First-principles data

With GGA-PBE, we obtain for WS2 (P63/mmc) (at 3 GPa) a theoretical lowest direct band-gap energy E$_{dir}$ of 1.889 eV. Experimentally, WS2 (P63/mmc) at ambient pressure has a smallest direct gap of 1.97 eV (spectroscopic ellipsometry).